crystal & space group & case & theory & remark & result & observed \\
\hline
WSSe & Pm & -2.4% (001) biaxial strain & PET-MAD-S 1.6+D3(BJ) (machine-learned potential) & - & E$_{strain}$ 19.37 meV atom⁻¹; mean in-plane normal stress in the tension-positive convention -6.772 GPa & - \\
Ba2Ca3Co2Sb6 & Pbam & - & DFT (PBE) & - & ΔE$_f$ -0.58 eV atom⁻¹ & - \\
Fe$_2$CoPd & Pmmm & -1.5% biaxial strain in (010), no Poisson relaxation & DFT (PBEsol) & - & density of states N(E) averaged over approximately E$_F$ ± 0.4 eV 0.788 states/eV per atom; spin polarization near E$_F$ -54.29 %; maximum atom-resolved spin moment 2.748 μB; E$_{strain}$ 8.037 meV atom⁻¹; mean in-plane normal stress in the tension-positive convention -7.255 GPa & - \\
HfZr$_2$S$_6$ & - & isolated sheet, uniaxially strained in-plane by +0.75%, normal to a shortest lattice vector & DFT (PBEsol) & - & VBM depth below vacuum 6.34 eV & - \\
Sr2Cu3InO7 & Pmmm & at 2 GPa & PBEsol+D3(BJ)+U & - & calculated band-gap energy 0.00 eV & - \\
MnGeS$_2$ & C2/m & -1.5% biaxial strain in (001), no Poisson relaxation & HSE06 hybrid DFT & - & net spin moment 0.00 Bohr magnetons per atom & - \\
H-LaBO$_3$ & - & - & HSE06@PBE & - & calculated smallest direct gap 7.404 eV & - \\
Y$_2$Sc$_3$AlN$_6$ & C2/m & pressure: 10 GPa & r2SCAN meta-GGA & - & calculated smallest direct gap 1.337 eV & - \\
Ge$_2$PbC$_3$ & - & isolated sheet, biaxially strained in plane by +4.8% & RPBE & - & density of states N(E) averaged over approximately E$_F$ ± 0.2 eV 0.152 states/eV per atom & - \\
In$_2$CTe & R3m & +2% (0001) biaxial strain & DFT (PBE) & - & perpendicular strain ε$_⊥$ along the (0001) normal -0.987 % & - \\
In$_3$PAs$_2$ & P3m1 & - & GFN1-xTB (tight binding) & - & volume 27.5 Å³ per atom & - \\
Fe$_2$Co$_2$PtNi & Amm2 & +1.2% (010) biaxial strain & DFT (PBEsol) & - & calculated band-gap energy 0.00 eV & - \\
TaC & Fm$\bar{3}$m & keeping the ZrC lattice & SCAN & - & density of states N(E) averaged over approximately E$_F$ ± 0.2 eV 0.359 states/eV per atom; ⟨v$_F$⟩ 8.843 10⁵ m/s & - \\
Co$_3$Fe & Pm$\bar{3}$m & - & BLYP & - & density of states N(E) averaged over approximately E$_F$ ± 0.2 eV 1.059 states/eV per atom; spin polarization near E$_F$ -73.30 %; maximum atom-resolved spin moment 2.673 μB & - \\
AlTaO$_4$ & C2/c & pressure: 3 GPa & SevenNet-0+D3(BJ) (machine-learned potential) & - & enthalpy difference with respect to the P$\bar{4}$m2 structure -170.1 meV atom⁻¹ & - \\
Mg$_3$Zn$_4$O$_7$ & Imm2 & shear strain of +0.75% between the [010] and [100] directions & DFT (PBEsol) & - & electron effective mass 0.25 m_0 & - \\
Ga$_2$TeSe & P4/mmm & - & TPSS & - & volume 22.8 Å³ per atom & - \\
MgZnSe$_2$ & R3m & - & r2SCAN0 & - & calculated band-gap energy 3.97 eV & - \\
Ge$_3$Si & R3m & -2% (10$\bar{1}$0) biaxial strain & GFN1-xTB (tight binding) & - & E$_{strain}$ 8.387 meV atom⁻¹; mean in-plane normal stress in the tension-positive convention -2.866 GPa & - \\
1T-PtSe$_2$ & P$\bar{3}$m1 & shear strain of +0.75% between the [1$\bar{1}$00] and [0001] directions & r2SCAN+rVV10 & - & density of states N(E) averaged over approximately E$_F$ ± 0.2 eV 0.198 states/eV per atom & - \\
ZnGeTi2O6 & R3 & -3% biaxial strain in the (0001) plane, other dimensions held & DFT (PBE) & doubtful & electron effective mass 1.70 m_0 & - \\
Sc$_2$CuO$_3$S & P$\bar{6}$m2 & - & PET-OMat-S (machine-learned potential) & - & volume 15.4 Å³ per atom & - \\
AgBr6K2W & Fm-3m, no. 225 & external pressure of 1 GPa & DFT (PBEsol) & - & density of states N(E) averaged over approximately E$_F$ ± 0.2 eV 1.131 states/eV per atom & - \\
MgCuPCl & R3m & on the lattice of MgMnPCl & PBE+D3(BJ) & - & mean distance to the closest neighbouring atom 2.381 Å; ⟨d⟩ from the Cu site to its 3 NNs 2.223 Å & - \\
α-GeTe & - & -1.6% (11$\bar{2}$0) biaxial strain & HSE03 & - & calculated band-gap energy 0.29 eV & unstrained GeTe (distorted rock salt, R3m): band gap = 0.6 eV \\
hexagonal WC & P-6m2 & +1.5% biaxial strain in the (0001) plane & r2SCAN meta-GGA & - & volume 10.6 Å³ per atom & unstrained WC (P-6m2): volume = 10.38 Å³/atom (300 K, diffraction) \\
Rb$_2$Nb$_4$Cr$_2$O$_{13}$ & C2/m & - & r2SCAN meta-GGA & - & net spin moment 0.00 Bohr magnetons per atom & - \\
Cd$_2$Cr$_2$MnO$_8$ & Cm & - & PBE+U & - & ΔE$_f$ -1.68 eV atom⁻¹ & - \\
Ge$_2$Si$_3$ & Cm & pressure: 2 GPa & DFT (PBE) & - & calculated smallest direct gap 0.829 eV & - \\
L12 AuCu$_3$ & Pm$\bar{3}$m & - & DFT (PBEsol) & - & density 12.55 g/cm^3; mean distance to the closest neighbouring atom 2.627 Å; unit-cell parameter a 3.715 Å; ⟨d⟩ from the Cu site to its 12 NNs 2.627 Å & a = 3.749 Å (AuCu3 I type (L1_2)) \\
Sn$_2$Ge$_5$C & P3m1 & - & DFT (PBEsol) & - & density of states N(E) averaged over approximately E$_F$ ± 0.2 eV 0.107 states/eV per atom & - \\
GeBiInSe$_4$ & I$\bar{4}$m2 & - & DFT (PBEsol) & - & ΔE$_f$ -0.26 eV atom⁻¹ & - \\